Simulation summary

GGA-PBEsol predicts that CaHf$_2$O$_6$Sr [P4mm, no. 99] has a volume of 13.8 A^3/atom. PET-OMat-S (machine-learned potential) predicts that O$_4$TiV [P-42$_1$m, no. 113] (ε_[001] = -1%, uniaxial) has a volume of 10.5 A^3/atom. r²SCAN predicts that C$_2$SiV [P6$_3$mc, no. 186] (ε_[1-100] = -1.5%, uniaxial) has a volume of 10.8 A^3/atom. GGA-PBEsol gives BrCsIK [P4mm, no. 99] a volume of 46.7 A^3/atom. GGA-PBEsol predicts that AgNb [P4/nmm, no. 129] (under biaxial strain of +1% in the (001) plane) has a volume of 17.5 A^3/atom. PBE+D3(BJ) gives AlI$_2$Pd$_3$Y$_2$ [I-4m2, no. 119] a volume of 25.1 A^3/atom. SevenNet-0 (machine-learned potential) predicts that AlGa$_3$N$_4$ [Cm, no. 8] has a volume of 11.4 A^3/atom. Experimentally, Bi5MnPr3 (P63/mcm) has a volume of 28.43 Å³/atom (193 K, diffraction). GGA-PBE gives Bi$_5$MnPr$_3$ [P6$_3$/mcm, no. 193] a volume of 29.8 A^3/atom. GGA-PBEsol gives In6GaTe6Se [R3m] (+2% biaxial strain in the (0001) plane) a volume of 28.3 A^3/atom. GGA-PBE gives MgCu4O5 [R-3m] a volume of 9.6 A^3/atom. PET-MAD-S 1.6 (machine-learned potential) gives CdZn4S3Se2 [R3m] a volume of 21.9 A^3/atom. GGA-PBE predicts that wurtzite MgSe has a volume of 26.9 A^3/atom. GFN1-xTB (tight binding) gives MoS$_3$Se$_3$W$_2$ [Cm, no. 8] (under biaxial strain of +0.75% in the (001) plane) a volume of 18.3 A^3/atom. r²SCAN predicts that Pb3WO5BrCl [Cmcm] (-3% biaxial strain in the (010) plane) has a volume of 18.8 A^3/atom. MACE-MPA-0 (machine-learned potential) predicts that O$_6$RuSr$_2$Zr [C2/m, no. 12] has a volume of 13.5 A^3/atom. GGA-PBE predicts that CdS$_3$Zn$_2$ [P3m1, no. 156] (ε_[1-100] = -3.6%, uniaxial) has a volume of 21.6 A^3/atom.